| compound | space group | case | functional | remark | result | experiment |
|---|---|---|---|---|---|---|
| double perovskite lanthanum magnesium titanate | - | - | BEEF-vdW | - | formation energy per atom -3.30 eV per atom | - |
| geikielite (magnesium titanate) | - | - | BEEF-vdW | without LO-TO splitting | maximum zone-center phonon frequency (no LO-TO splitting) 689 cm⁻¹ | highest zone-centre phonon 714 cm⁻¹ (powder, 293 K, Raman spectroscopy) |
| M'-yttrium tantalate | - | - | r2SCANh | - | average volume per atom 12.2 Å3/atom | volume 12.22 Å³/atom (diffraction) |
| indium arsenide | - | - | revPBE+D3 | - | polycrystalline shear modulus G 25.2 GPa; isotropic Young's modulus 65.6 GPa; Poisson's ratio (polycrystalline average) 0.302; elastic stiffness c11 76.2 GPa; elastic stiffness c12 44.7 GPa; elastic stiffness c13 44.7 GPa | shear modulus 30.5 GPa (isotropic average), Young's modulus 74 GPa, Poisson's ratio 0.3, C11 83.4 GPa (293 K), C12 45.26 GPa (zincblende, 298 K, n-type, ultrasound) |
| GdRh₂ | Fd3̄m, no. 227 | - | DFT-LDA | - | average volume per atom 16.8 Å3/atom | - |
| cadmium chromium sulfide thiospinel | - | - | BLYP | - | site-resolved spin magnetic moment of Cr 2.77 Bohr magnetons | ordered moment 3 μB (normal cubic spinel, single crystal, for Cr, 2 K, SQUID magnetometry) |
| millerite (nickel(II) sulfide) | - | - | BLYP | - | a-axis lattice constant 9.797 angstrom; lattice parameter c 3.229 angstrom | a = 9.59, c = 3.14 Å (millerite type, low-temperature phase) |
| Na2B8O13 | P21/c | - | r2SCAN meta-GGA | - | cohesive energy 6.39 eV per atom | - |
| D023 zirconium trialuminide | I4/mmm, no. 139 | - | rev-vdW-DF2 | - | a-axis lattice constant 4.004 angstrom; lattice parameter c 17.284 angstrom | a = 4.009, c = 17.261 Å (diffraction) |
| Na2Be4(B2O5)(BO3)2 | P1 | - | optB88-vdW | - | average volume per atom 9.7 Å3/atom | - |
| Au₂Sc | I4/mmm, no. 139 | - | DFT-LDA | - | average volume per atom 17.3 Å3/atom | - |
| sodium chloride | - | on the r2SCAN structure | r2SCAN0 | - | calculated direct gap Eg^dir 7.74 eV | band gap 8.97 eV |
| perovskite BaZrS3 | Pnma | - | RPBE | - | a-axis lattice constant 7.229 angstrom; unit-cell edge length b 10.123 angstrom; lattice parameter c 7.108 angstrom | a = 7.061, b = 9.977, c = 7.014 Å (powder XRD, on the paper's own axes) |
| niobium pentabromide | P1̄, no. 2 | on the r2SCAN+rVV10 structure | LC-ωPBE | - | calculated E_gap 7.22 eV | NbBr5 (phase not stated): band gap 2.0 eV |
| zinc molybdate | P1̄, no. 2 | - | HSE06 hybrid DFT | - | ε_inf 3.25 | - |
| Ag₂Cs₂S₄Ti | P4₂/mcm, no. 132 | on the r2SCAN+rVV10 structure | r2SCAN+rVV10 with independent particles and HSE06's gap, where absorption reaches 1 per μm | by direct transitions alone, 0.62 eV above the indirect gap | calculated optical band gap 3.01 eV | band gap 2.44 eV (optical absorption) |
| K2Hg(CN)4 | Fd-3m | - | optB88-vdW | - | polycrystalline shear modulus G 1.87 GPa; isotropic Young's modulus 5.42 GPa; Poisson's ratio (polycrystalline average) 0.451; elastic stiffness c11 22.4 GPa; elastic stiffness c12 16.6 GPa; elastic stiffness c13 16.6 GPa | - |
| rock-salt SrSe | Fm-3m | - | r2SCANh | - | calculated direct gap Eg^dir 3.82 eV | smallest direct gap 4.47 eV (NaCl structure, 2 K, at X) |
| lanthanum oxysulfate | C2/c, no. 15 | - | DFT-LDA | - | average volume per atom 13.1 Å3/atom | - |
| aluminum | - | - | BLYP | - | compression modulus 55 GPa | bulk modulus 70 GPa (approximate) |
| BGSe | Pc, no. 7 | - | DFT (PBEsol) | - | formation energy per atom -0.86 eV per atom | - |
| zinc-blende boron phosphide | - | - | BLYP | - | polycrystalline shear modulus G 159 GPa; isotropic Young's modulus 351 GPa; Poisson's ratio (polycrystalline average) 0.105; elastic stiffness c11 328 GPa; elastic stiffness c12 58.5 GPa; elastic stiffness c13 58.5 GPa | shear modulus 136 GPa, Young's modulus 324 GPa, Poisson's ratio 0.19, C11 354 GPa (single crystal, picosecond interferometry at room temperature), C12 100 GPa (293 K) |
| C40 tantalum disilicide | P6₄22, no. 181 | - | PET-OMATPES (a learned potential that was trained on r2SCAN), at its own relaxed structure and not DFT's | - | average volume per atom 14.4 Å3/atom | volume 14.47 Å³/atom (diffraction) |
| Ba(N3)2 | P21/m | - | r2SCAN meta-GGA | - | cohesive energy 4.63 eV per atom | - |